Computed values

| compound | space group | case | method | remark | result | expt. |
|---|---|---|---|---|---|---|
| SnCoMn$_2$ | F-43m | -1.2% uniaxial strain parallel to [111] | MACE-MPA-0 (machine-learned potential) | - | lowest optical phonon at the zone centre (negative if imaginary) 150.7 cm⁻¹ | - |
| HfTi2SiC4 | P3m1 | -0.8% biaxial strain in the (0001) plane | r2SCAN+D3(BJ)-ATM | without LO-TO splitting | highest zone-center phonon frequency 838 cm-1 | - |
| InScS$_2$ | P6$_3$/mmc | -4.5% biaxial strain in (0001), no Poisson relaxation | HSE06 | - | mean distance to the nearest neighbour 2.667 Å; shortest distance from S to its first shell of neighbours 2.538 Å; longest distance from S to its first shell of neighbours 2.538 Å | - |
| Ba$_4$SbCl$_5$ | Immm | - | r2SCAN | - | density 3.678 g/cm³; mean distance to the nearest neighbour 3.181 Å; lattice constant a 4.929 Å; lattice constant b 8.791 Å; lattice constant c 17.68 Å; mean distance from Cl to its 3 nearest neighbours 3.198 Å | - |
| half-Heusler VCoSn | F-43m | - | r2SCAN | - | volume 16.0 Å³/atom | - |
| MgSrAsBr | P4/nmm | - | r2SCAN | - | formation energy -1.50 eV/atom | - |
| NaIn3P2S2 | P-4m2 | - | DD-r2SCANH | - | computed smallest direct gap 2.180 eV | - |
| ZnHfS2O | Cc | - | HSE06 | - | formation energy -1.75 eV/atom | - |
| In$_4$TlI$_4$Br | Immm | - | r2SCAN | doubtful | hole mass (harmonic mean over directions) 0.301 m_e | - |
| BaSb$_2$Bi | C2/m | - | HSE06 | - | computed band gap 0.29 eV | - |
| RbCs$_2$I$_3$ | P-3m1 | - | MACE-MPA-0 (machine-learned potential) | - | formation energy -1.67 eV/atom | - |
| Sr2FeTaO6 | Fm-3m | - | PBEsol | not the ground state; without LO-TO splitting | highest zone-center phonon frequency 819 cm-1 | - |
| Fr$_3$TeSe | P-6 | - | r2SCAN | - | static dielectric constant 7.8 | - |
| InGeO3 | P-31m | - | r2SCAN+D3(BJ) | - | lowest optical phonon at the zone centre (negative if imaginary) 81.73 cm⁻¹; mean lattice thermal conductivity at 300 K 21.41 W/(m K); lattice thermal conductivity across the c axis at 300 K 23.38 W/(m K); mean lattice thermal conductivity at 300 K with a single isotope of each element 21.62 W/(m K) | - |
| Zn$_4$Mg$_3$S$_5$Se$_2$ | R3m | - | MACE-MPA-0 (machine-learned potential) | - | formation energy -0.99 eV/atom | - |
| chalcopyrite MgSiAs$_2$ | - | - | WC | - | computed band gap 1.22 eV | band gap 1.83 eV |
| AlCu$_3$S$_4$ | I-42m | - | HSE06 | - | volume 18.1 Å³/atom | - |
| SnZnAs$_2$ | R3m | - | LDA | - | density of states within about 0.2 eV of the Fermi level 0.084 states/eV per atom | - |
| K4PtP2S8 | P-1 | - | r2SCAN | - | volume 26.5 Å³/atom | - |
| Pb$_3$SnC$_2$Ge$_2$ | Pmm2 | - | PBEsol | without LO-TO splitting | highest zone-center phonon frequency 475 cm-1 | - |
| PbLi$_4$Sb$_2$ | R-3m | - | r2SCAN+rVV10 | - | computed smallest direct gap 1.374 eV | - |
| hexagonal Pd$_2$Ge | P-62m | +2% equibiaxial strain in (0001) | HISS | - | computed band gap 0.00 eV | - |
| Ba3SrCo2Pd2N2 | Fmmm | - | SevenNet-0 (machine-learned potential) | - | bulk modulus 59 GPa | - |
| YSbO$_3$ | R3m | - | PET-OMat-S (machine-learned potential) | - | bulk modulus 65 GPa | - |